Calculated properties

orthorhombic Hf10Cu9K10Se30 (Amm2, No. 38), spin-unpolarized / r2SCAN+rVV10 / volume: 23.7 Å³/atom
trigonal RuCo9Fe2 (P-3m1, No. 164) / r2SCAN / density: 9.06 g/cm³ / energy above competing phases: 106 meV/atom / cohesive energy: 4.81 eV/atom / states at Fermi level: 0.63 per eV per atom
cubic In2HgSe2S2 (F-43m, No. 216), V_In⁰ center, in the indium-rich limit / r2SCAN+rVV10 / defect formation energy: 3.88 eV
BC8 Sn / PBEsol / net moment: 0.00 μB/atom
trigonal Ga2PtNi2La5Si3BrF (P3m1, No. 156) / r2SCAN+rVV10 / flatness of the equilibrium shape: 3.75 / share of the equilibrium shape on its main form of face: 62 % / mean surface energy of the equilibrium shape: 0.68 J/m² / formation energy of a 5 nm particle: -1.141 eV per atom / sphericity of the equilibrium shape: 0.70
monoclinic Sc2CuLiSe4(001) surface (Pm, No. 6) / r2SCAN+rVV10 / surface energy: 0.44 J/m2
DyAsTe (P4/nmm) / r2SCAN / volume: 25.0 Å³/atom; vs lab value: DyAsTe (Pnma): volume = 24.71 Å³/atom (153 K, diffraction)
rhombohedral In3Se4S (R-3m, No. 166) / r2SCAN+rVV10 / energy of formation: -0.53 eV/atom
CdBe3Se4 (Pna21), (140) surface / r2SCAN+rVV10 / surface energy: 0.57 J/m2
triclinic Rb4Nb4SbO24B7(100) surface (P1, No. 1), terminated at a different atomic plane / r2SCAN / surface energy: 0.30 J/m2
tetragonal Bi2Ba4Se (I-42d, No. 122) / r2SCAN / theoretical band gap: 1.15 eV
tetragonal ZnLaPO (P4/nmm, No. 129) / r2SCAN+rVV10 / shear modulus: 48 GPa / Young's modulus: 121 GPa
rhombohedral Cr3AlO6 (R3, No. 146) / r2SCAN / largest atomic moment: 2.42 μB / magnetisation: 0.37 T / lead of parallel spins over the best other order: -64.3 meV per magnetic atom
Zr3O2 (R-3c), neutral O vacancy, O-rich / r2SCAN / defect formation energy: 5.27 eV
orthorhombic Pd6SiAs(011) surface (Pmc21, No. 26) / r2SCAN / surface energy: 1.34 J/m2
orthorhombic Ga6RuFe(021) surface (Cmmm, No. 65), spin-unpolarized / r2SCAN / work function: 4.26 eV
orthorhombic Nb2Ba2O5N (Cmcm, No. 63) / r2SCAN / density: 6.40 g/cm³ / energy above competing phases: 30 meV/atom / cohesive energy: 6.41 eV/atom / states at Fermi level: 0.19 per eV per atom
rhombohedral InAg3F6 (R-3, No. 148) / r2SCAN+rVV10 / net moment: 0.00 μB/atom
monoclinic LiGdAg3Ir3S8O32 (C2, No. 5) / r2SCAN / energy of formation: -1.35 eV/atom
cubic Co21Sc2B6(110) surface (Fm-3m, No. 225) / r2SCAN / surface energy: 2.57 J/m2
rhombohedral Ir23Nd4La6 (R-3m, No. 166) / r2SCAN / energy of formation: -0.65 eV/atom
BaCa2Br6 (P-31m) / r2SCAN0 / net moment: 0.00 μB/atom
CsScO2 (C2/c) / r2SCAN+rVV10 / bulk modulus: 24 GPa
tetrarooseveltite (BiAsO4) / HSE06 / net moment: 0.00 μB/atom
MgCaSiO4 olivine / PBEsol ΔSCF, scaled to measurement / estimated energy of Ce³⁺'s lowest 4f-5d absorption: 3.42 eV
monoclinic TcCd8Hg3Te8Se4(10-1) surface (Cm, No. 8) / r2SCAN+rVV10 (remark: may be polar) / surface energy: 0.42 J/m2
tetragonal Al7Cu16LaCa5 (I4mm, No. 107) / r2SCAN / volume: 16.5 Å³/atom
tetragonal NbLi3O4 (I-42m, No. 121) / r2SCAN / energy of formation: -2.58 eV/atom
cubic InNb3 (Pm-3n, No. 223) / r2SCAN / net moment: 0.00 μB/atom
orthorhombic AlCu4Ca(100) surface (Cmmm, No. 65) / r2SCAN / surface energy: 1.30 J/m2
monoclinic AlY2LuO6 (P21/c, No. 14) / r2SCAN / density: 6.70 g/cm³ / energy above competing phases: 77 meV/atom / cohesive energy: 7.00 eV/atom
two-layer pseudowollastonite (CaSiO3) (C2/c, No. 15) / r2SCAN / volume: 13.2 Å³/atom; vs lab value: volume = 13.27 Å³/atom (diffraction)